DFT results

| Formula | Space group | Case | experiment | Functional | Mean atomic volume [A^3/atom] |
|---|---|---|---|---|---|
| SrAu2PdGe | Imm2 | - | - | BEEF-vdW | 22.4 |
| AlIn3P3Sb | Pm | - | - | hybrid DFT (HSE06) | 26.3 |
| Sc4SnSiO4 | Cmmm | - | - | DFT (r2SCAN) | 16.4 |
| Pt₃Pd | I4/mmm, no. 139 | (001)-plane biaxial strain: +3% | - | rMS-RPBEl | 15.1 |
| 3R-niobium(IV) selenide | - | - | volume 21.62 Å³/atom (diffraction) | vdW-DF3-opt2 | 21.8 |
| Hg2Cd2Se3Te | Pm | -1.5% biaxial strain in the (100) plane | - | DFT (PBEsol) | 29.4 |
| Au₂AgZn | P4/mmm, no. 123 | 6 GPa | - | hybrid DFT (HSE06) | 16.0 |
| NaGeSb | P6₃mc, no. 186 | - | - | DFT (PBEsol) | 27.4 |
| PdAuAgCu | I4̄m2, no. 119 | - | - | optPBE-vdW | 16.0 |
| Mg₃AlGaS₆ | R3m, no. 160 | - | - | BLYP | 22.9 |
| Ca6SeS5 | P-62m | - | - | hybrid DFT (HSE06) | 24.0 |
| Au2NiGa | P4/mmm | - | - | PET-OMat-S (machine-learned potential) | 15.4 |
| AlTe | R3m | at 8 GPa | - | rev-vdW-DF2 | 26.1 |
| Ga₅P₄Sb | R3m, no. 160 | - | - | r2SCAN+rVV10 | 21.6 |
| WNbCu₃Al₃ | P4mm, no. 99 | - | - | DFT (r2SCAN) | 14.2 |
| YPt₅Al₂ | I4/mmm, no. 139 | - | - | PET-OMat-S (machine-learned potential) | 16.1 |